First-principles data

Calculations on PbLaO2Br (space group No. 107) with DFT (PBEsol) yield a Θ_D (elastic) of 210.2 K. With mBEEF, we obtain for Cs2Sn2Cl5I (space group No. 38) (-1% biaxial strain in the (001) plane) a strain-induced change in total energy of 1.556 meV/atom and a mean biaxial stress (tension positive) of -0.558 GPa. With DFT (PBEsol), we obtain for In4N2PSb (space group P3m1) (-2% biaxial strain in the (0001) plane) (remark: without LO-TO splitting) an ω_max(Γ) of 490 cm^-1. With DFT (PBEsol), we obtain for cotunnite-type PbBr2 (space group Pnma) (at 4 GPa) a Voigt–Reuss–Hill shear modulus of 14.61 GPa, an isotropic Young's modulus in the Voigt–Reuss–Hill (VRH) scheme of 39.98 GPa, a Hill-averaged Poisson ratio of 0.368, a longitudinal wave speed c_L in a polycrystal of 3.024 km s⁻¹ and a polycrystalline transverse sound velocity of 1.383 km s⁻¹. With PET-OMat-S+D3(BJ) (machine-learned potential), we obtain for Be2HgZnS4 (space group P3m1) an enthalpy of formation of -0.73 eV/atom. With revTPSS, we obtain for Li2GeF6 (space group No. 162) a computed smallest direct gap of 6.065 eV. With SevenNet-l3i5 (machine-learned potential), we obtain for Hf3Rh2Cu (space group No. 123) (on the lattice of Hf3Co2Cu) a lowest Γ-point phonon frequency excluding acoustic modes (imaginary reported as negative) of 51.27 cm^-1. With r2SCAN meta-GGA, we obtain for TiPtCu2 (space group No. 123) a volumetric mass density of 11.24 g/cm3, a nearest-neighbor distance averaged over all atoms of 2.617 Å, a unit-cell parameter a of 3.701 Å, a c of 3.993 Å and an average of the 12 shortest interatomic distances from the Cu site of 2.687 Å. Calculations on 3R-CuInO2 (+2.4% shear strain between [0001] and [1-100]) with WC yield a lowest Γ-point phonon frequency excluding acoustic modes (imaginary reported as negative) of 116.3 cm^-1. Calculations on Mg2CdZnSe4 (space group No. 38) with HSE06 hybrid DFT yield a computed band-gap energy of 2.56 eV. With r2SCAN meta-GGA, we obtain for LaZnAl (space group No. 129) a unit-cell parameter a of 4.361 Å, a c of 7.406 Å, a volumetric mass density of 5.454 g/cm3 and a nearest-neighbor distance averaged over all atoms of 2.850 Å. Calculations on BaCd2 (space group P6/mmm) with r2SCAN meta-GGA (remark: doubtful: it relaxed to a cell whose proportions differ from the given one's by over 8%) yield an enthalpy of formation of -0.36 eV/atom. Calculations on Ti6CuRu2Zn3 (space group No. 65) with r2SCAN+rVV10 yield a V/N of 14.7 A^3/atom. With PBEsol+DMFT, we obtain for Ta2Ti4CN2 (space group C2) a computed band-gap energy of 0.00 eV. With DFT-LDA, we obtain for Cd5SeTe4 (space group No. 82) a V/N of 31.9 A^3/atom. With r2SCAN meta-GGA, we obtain for SnGeS4 (space group P21) a V/N of 27.4 A^3/atom. With PET-OMat-S (machine-learned potential), we obtain for ilmenite-type LiNbO3 (+1.5% shear strain between [1-100] and [11-20]) a strain-induced change in total energy of 0.405 meV/atom and a shear component of the stress tensor of 0.745 GPa. With HSE06 hybrid DFT, we obtain for AlInGa2S4Se2 (space group No. 1) a highest zone-center phonon frequency of the computed cell of 432.5 cm^-1 and an alloy formation enthalpy from the Cm parent compounds InGaS2Se and AlGaS2Se of -2.297 meV/atom. With HSE06 hybrid DFT, we obtain for AlGaV2O8 (space group No. 12) (remark: doubtful: it includes the strain energy of another functional's geometry) an alloy formation enthalpy from the Cmcm parent compounds GaVO4 and AlVO4 of -0.559 meV/atom. Calculations on FeAuF6 (space group No. 148) (on the lattice of RuAuF6) with r2SCAN meta-GGA yield a magnetic moment per atom of 0.38 Bohr magnetons per atom. With PET-OMat-S (machine-learned potential), we obtain for BaPdCuGa (space group No. 160) a lowest Γ-point phonon frequency excluding acoustic modes (imaginary reported as negative) of 51.04 cm^-1. Calculations on A15 Nb3Ga with SevenNet-0 (machine-learned potential) yield a V/N of 17.5 A^3/atom. When it is measured, the volume is 17.21 Å³/atom (diffraction). Calculations on Cu4AlGaS6 (space group No. 8) (+2.4% biaxial strain in the (001) plane, other dimensions held) with HSE06 hybrid DFT yield a computed band-gap energy of 0.00 eV. With HSE06 hybrid DFT, we obtain for Ca2BiSbO6 (space group No. 148) a computed smallest direct gap of 4.256 eV. With DFT (PBEsol), we obtain for ZrSn3S7Se (space group No. 160) (on the lattice of TiSn3S7Se) a computed smallest direct gap of 0.345 eV. Calculations on CoIrGe2Si2 (space group No. 166) with DFT (PBEsol) yield an enthalpy of formation of -0.34 eV/atom. Calculations on Ti3VC2N2 (space group No. 65) with HISS yield a computed band-gap energy of 0.00 eV. Calculations on In3Ga2As4Sb (space group No. 160) with HSE06 hybrid DFT yield a computed band-gap energy of 0.00 eV. Calculations on ScHfAl4 (space group No. 216) with PET-OMat-S (machine-learned potential) yield a Voigt–Reuss–Hill shear modulus of 85.81 GPa, an isotropic Young's modulus in the Voigt–Reuss–Hill (VRH) scheme of 201.7 GPa, a c11 of 221.4 GPa, a c12 of 44.68 GPa, a c44 of 84.15 GPa and a Hill-averaged Poisson ratio of 0.175. With DFT (PBEsol), we obtain for Li2SnO3 (space group No. 65) (+1.2% uniaxial strain along [100]) (remark: without LO-TO splitting) an ω_max(Γ) of 612 cm^-1. With r2SCAN meta-GGA, we obtain for Tl2In3Cl2Br3 (space group No. 8) a mean high-frequency relative permittivity of 5.044 and a zero-frequency electronic refractive index (directional average) of 2.246. With WC, we obtain for SnGe (space group No. 156) a density of states N(E) averaged over approximately E_F ± 0.2 eV of 0.153 states/eV per atom.